According to DFT-r2SCAN, Rh2Fe6N in Cmmm has an atomic volume of 12.2 Å³ per atom.
At the DFT-r2SCAN level, NaTaO3 in R-3 shows an atomic volume of 12.8 Å³ per atom. Experiment gives NaTaO3 (Pnma) a volume of 11.74 Å³/atom (diffraction).
According to r2SCAN+rVV10, Hf2N2Te in I4/mmm has an atomic volume of 16.9 Å³ per atom.
According to DFT-r2SCAN, In3Ag9Gd4 in I4/mmm has an atomic volume of 21.3 Å³ per atom.
According to DFT-PBE, Cs2TiO3 in Cmcm has an atomic volume of 24.2 Å³ per atom.
At the r2SCAN+U+rVV10 level, KNiCrF6 in P2/m shows an atomic volume of 13.2 Å³ per atom.
At the HSE06+D3 level, aluminum fluoride oxide in Pmmn shows an atomic volume of 9.7 Å³ per atom.
At the DFT-r2SCAN level, CeHfCo4B4 in P4/mmm shows an atomic volume of 11.1 Å³ per atom.
According to r2SCAN+rVV10, HgTlF3 in Pnma (no spin) has an atomic volume of 17.5 Å³ per atom.
At the DFT-r2SCAN level, HfMgF6 in R-3 shows an atomic volume of 14.9 Å³ per atom.
At the DFT-PBE level, CuCs3Se2 in R-3c shows an atomic volume of 44.6 Å³ per atom.
According to DFT-PBE, europium(III) oxybromide in P4/nmm has an atomic volume of 23.8 Å³ per atom. As measured, it has a volume of 20.57 Å³/atom (diffraction).
According to r2SCAN+U+rVV10, ordered K0.5Li0.5MnO2 in Immm has an atomic volume of 11.5 Å³ per atom.
According to DFT-r2SCAN, OsTc in P-6m2 has an atomic volume of 14.1 Å³ per atom.
At the DFT-PBE level, plumbic oxide in P321 shows an atomic volume of 13.6 Å³ per atom. In experiments on PbO2 (P42/mnm), the volume is 13.88 Å³/atom (diffraction).
According to DFT-PBE, Al6Ni3Si in R-3m has an atomic volume of 14.4 Å³ per atom.